First-principles data

| formula | space group | system | theory | result | measured |
|---|---|---|---|---|---|
| MgO | - | (10-10) film, about 14 Å thick | DFT-PBEsol | lattice parameter a 3.301 Å; b 5.014 Å; average distance from each atom to its closest neighbor 1.942 Å; separation of the outermost nuclei along the surface normal 12.26 Å | - |
| rhombohedral GeSb₂Se₂Te₂ | R3m | - | rev-vdW-DF2 | lattice parameter a 4.153 Å; unit cell dimension c 40.06 Å; calculated density 6.072 g/cm³; average distance from each atom to its closest neighbor 2.904 Å; mean interlayer distance 13.35 Å | - |
| TaNb3N4 | Fmm2 | B substituting for N (next to 4 Nb and 2 Ta), 8.33% B | DFT-PBEsol | lattice parameter a 5.715 Å; b 5.898 Å; unit cell dimension c 10.21 Å; mean distance between the dopant and its 6 nearest neighbours 2.232 Å; change in average atomic volume 1.135 % | - |
| rhombohedral MgInAlO₄ | R3m | - | DFT-PBEsol | lattice parameter a 3.285 Å; unit cell dimension c 25.17 Å | - |
| triclinic ordered Ge₀.₃Si₀.₇ | P1 | Sb_Ge defect (site 3 of 3), 1 of 9 replaced | DFT (r2SCAN) | lattice parameter a 3.904 Å; b 5.528 Å; unit cell dimension c 10.33 Å; mean distance between the dopant and its 4 nearest neighbours 2.587 Å; change in average atomic volume 1.293 % | - |
| monoclinic TiSn₂S₄Se₂ | Cm | - | PBE+D3(BJ) | lattice parameter a 13.11 Å; b 3.637 Å; unit cell dimension c 8.687 Å; calculated density 4.730 g/cm³; average distance from each atom to its closest neighbor 2.520 Å; lattice angle β of the conventional cell 104.3 ° | - |
| WIr3O8 | R-3 | N substituting for O (next to 3 Ir), 6.25% N | DFT-PBEsol | lattice parameter a 6.968 Å; unit cell dimension c 8.416 Å; mean distance between the dopant and its 3 nearest neighbours 1.904 Å; change in average atomic volume 0.125 % | - |
| trigonal Tl₂TiF₆ | P3̄m1 | - | DFT-PBEsol | lattice parameter a 5.881 Å; unit cell dimension c 4.786 Å; calculated density 6.610 g/cm³; average distance from each atom to its closest neighbor 2.104 Å; Tl–neighbour distance averaged over the 12 closest atoms 2.999 Å | a = 5.961, c = 4.856 Å (powder X-ray diffraction) |